DFT results

ordered Mg0.5Zn0.5O in P-4m2 by r2SCAN+rVV10 → volume 12 Å^3/atom
CsKPH in P3m1 by B1WC → volume 30 Å^3/atom
ordered Hg0.6Zn0.4Se in Imm2 by r2SCAN+D4 → volume 26 Å^3/atom
AlGa2P2Sb in Cm by DFT-PBEsol → volume 23 Å^3/atom
SnCu in P6/mmm by MACE-MPA-0 (machine-learned potential) → volume 20 Å^3/atom; vs measured: SnCu (P63/mmc): volume 19.33 Å³/atom (diffraction)
zircon-type lanthanum vanadate by r2SCAN+D3(BJ) → volume 15 Å^3/atom; vs measured: LaVO4 (P21/c): volume 13.90 Å³/atom (293 K, diffraction)
HfLu2MgO6 in R-3 by DFT-PBEsol → volume 12 Å^3/atom
ScBa2O3F in P4/nmm, uniaxial [001] strain of -0.8% by r2SCAN+SOC → volume 17 Å^3/atom
Ag2LaSrP2 in P-3m1 by rSCAN → volume 23 Å^3/atom
Sc3Pb in P63/mmc by hybrid DFT (HSE06) → volume 24 Å^3/atom
TiZnAg2S3Te in Cm by MN15 → volume 23 Å^3/atom
ZnIn2TiO6 in R3, -1.5% uniaxial strain along [0001] by DFT-PBEsol → volume 11 Å^3/atom
NbTi2CN2 in Imm2 by HSE03 → volume 10 Å^3/atom
CuAg3 in P63/mmc by HSEsol+SOC → volume 16 Å^3/atom
Ga2In2SeS3 in Pm by DFT-PBEsol → volume 28 Å^3/atom
AlCu2Rh in P4mm by PET-OMat-S (machine-learned potential) → volume 13 Å^3/atom
aluminum nitride in P42/mnm by PET-OMAD-S (machine-learned potential) → volume 11 Å^3/atom; vs measured: AlN (P63mc): volume 10.43 Å³/atom (diffraction)
PbTi in Cmcm by r2SCAN+SOC → volume 22 Å^3/atom
GaNa4Br5 in I4/m by r2SCAN0 → volume 27 Å^3/atom
Re2VNb in Fm-3m by r2SCAN+SOC → volume 15 Å^3/atom
MgV2O6 in C2/m by MACE-MPA-0 (machine-learned potential) (remark: doubtful: a label or description may not fit the structure that was computed) → volume 14 Å^3/atom; vs measured: volume 11.28 Å³/atom (diffraction)
tin telluride in P63/mmc by DFT (LDA) → volume 31 Å^3/atom; vs measured: SnTe (Fm-3m): volume 31.11 Å³/atom (diffraction)
PdPt in I41/amd by WC → volume 15 Å^3/atom
ordered In2.5Ga0.5S4 in I-4 by TM → volume 23 Å^3/atom
Zn2CdSe3 in P3m1, external pressure of 3 GPa by PET-OMAD-S (machine-learned potential) → volume 23 Å^3/atom
Ga3TeSe2 in Cm, +0.5% biaxial strain in the (001) plane by HSE06+D3(BJ) → volume 26 Å^3/atom
Ir3Ti2La in P4/mmm by PET-MAD-S 1.6 (machine-learned potential) → volume 17 Å^3/atom
Mo3N in P-6m2 by optB88-vdW → volume 13 Å^3/atom
HgTi in P4/mmm by MACE-MPA-0 (machine-learned potential) → volume 19 Å^3/atom; vs measured: volume 18.29 Å³/atom (diffraction)
Zn3RhCa2 in R-3m by hybrid DFT (HSE06) → volume 19 Å^3/atom
Au4PdSr in P-6m2 by hybrid DFT (HSE06) → volume 21 Å^3/atom
ScLuLa2O6 in P-6m2 by r2SCAN+D3(BJ)-ATM → volume 19 Å^3/atom